First-principles data

With optPBE-vdW, we obtain for TaPd2 in I4/mmm a volume of 16 Å³/atom. As measured, TaPd2 (Immm) has a volume of 15.36 Å³/atom (diffraction).
Calculations on Ba2Hf3O8 in C2/m with AM05 (remark: doubtful) yield a directionally averaged hole effective mass (harmonic mean) of 2.931 m_0.
With r²SCAN, we obtain for the (10-11) surface of Rh2ZnSn4 in R-3m (7.4 Å film) a ⟨d$_{NN}$⟩ of 2.625 Å, a distance between the top and bottom atomic planes of the slab of 5.828 Å and a smallest interatomic separation of 2.520 Å.
With r²SCAN, we obtain for the (10-11) surface of Na4BaAs2 in R-3m (12.8 Å film) a theoretical minimum direct energy gap of 0.336 eV.
With r²SCAN, we obtain for K2 O5 S2 in P2$_1$/m a theoretical bandgap energy of 3.8 eV.
With PET-MAD-S 1.6 (machine-learned potential), we obtain for Ge2 La2 Sn1 in P4/mbm a volume of 26 Å³/atom.
Calculations on the (100) surface of In2GaAlTe4 in I-42m (8.3 Å film) with r2SCAN+SOC (remark: doubtful: it includes the strain energy of another functional's geometry) yield a surface formation energy of 0.2 J/m2.
With r2SCAN+SOC, we obtain for the (100) surface of Ag8Sb in I4/mmm (8.7 Å film) (remark: doubtful) a work function φ of 4.2 eV.
Calculations on Sn substituting for As in Cu3AsS4 in I-42m (1 in 4) with PET-MAD-S 1.6 (machine-learned potential) yield an energy of substitution of -1.1 eV.
Calculations on a neutral C interstitial in NbW2Mo8 in C2/m (33-atom cell) with PBEsol yield a D(E) averaged from about 0.4 eV below to about 0.4 eV above E$_F$ of 0.600 states/eV per atom.
Calculations on a (100) slab of Ca1 Si4 Sr1 in I-4m2 (d$_{slab}$ = 8.6 Å) with HSE03+SOC yield a theoretical bandgap energy of 0.0 eV.
Calculations on the Sn$_\text{In}$ defect (next to 3 P and 1 Sb) in Ga1 In2 P2 Sb1 in Cm (site fraction 1/12) with r²SCAN (remark: doubtful) yield an energy of substitution of 1.3 eV.